Calculated properties

GdScS3 (Pnma), on the r2SCAN structure by HISS -> calculated least direct gap 3.42 eV [observed: band gap 2.1 eV (optical band gap)]
Bi2CdS4 (C2/m), on the r2SCAN+rVV10 structure by TASK -> calculated least direct gap 2.45 eV
hashemite (BaCrO4), geometry optimized with r2SCAN by DD-RSH-CAM with spin-orbit coupling -> calculated least direct gap 6.32 eV [observed: band gap 2.63 eV]
CsBa2SnS4Cl (P21/c), on the r2SCAN+rVV10 structure by HISS -> calculated least direct gap 4.28 eV
Tl2BiP2S7 (C2/c) by r2SCAN+D3 (remark: D3 may have made this false) -> calculated least direct gap 2.42 eV
chalcopyrite CuGaS2, geometry optimized with r2SCAN by HSE06 with spin-orbit coupling -> calculated least direct gap 2.14 eV [observed: band gap 2.43 eV (chalcopyrite)]
antiferroelectric orthorhombic NaNbO3 (No. 57) by vdW-DF3-opt2 -> calculated least direct gap 2.42 eV [observed: smallest direct gap 4.45 eV (295 K, spectroscopic ellipsometry)]
orthorhombic KGaSnSe4 (No. 23), r2SCAN+rVV10 optimized structure by G₀W₀@HSE06 -> calculated least direct gap 3.53 eV [observed: KGaSnSe4 (γ, cubic, Pa-3): band gap 2.1 eV]
monoclinic NaSb (No. 14) by PBE+D3 -> calculated least direct gap 0.60 eV [observed: band gap 0.82 eV]
tetragonal ThOS (No. 129), geometry optimized with r2SCAN by HSE06 -> calculated least direct gap 2.05 eV [observed: band gap 2.22 eV (single crystal, single-crystal optical absorption)]
rhombohedral RbTi2(PO4)3 (No. 167) by r2SCANh -> calculated least direct gap 4.16 eV
La2ZrS5 (Pnma), on the r2SCAN structure by G₀W₀@PBE -> calculated least direct gap 2.18 eV
wurtzite-derived Zn2PN3, geometry optimized with r2SCAN by r2SCAN0 -> calculated least direct gap 6.00 eV
sillenite Bi12SiO20, geometry optimized with r2SCAN by TASK -> calculated least direct gap 4.10 eV
cubic BaZrO3, geometry optimized with r2SCAN by evGW0 -> calculated least direct gap 5.71 eV [observed: smallest direct gap 5.3 eV (cubic perovskite, Gamma-Gamma)]
orthorhombic BaHgSe2 (No. 26), r2SCAN+rVV10 optimized structure by PBE0 -> calculated least direct gap 2.20 eV [observed: band gap 1.56 eV (optical diffuse reflectance spectroscopy)]